Experimentally, Cs2TeCl6 (Fm-3m) has an optical gap of 2.51 eV (powder, optical absorption edge). With PBE+D3, we obtain for vacancy-ordered double perovskite cesium hexachlorotellurate (Fm-3m) a theoretical widest band gap in the vicinity of the Fermi level of 2.678 eV and a theoretical gap between the highest occupied and lowest unoccupied levels of 2.678 eV.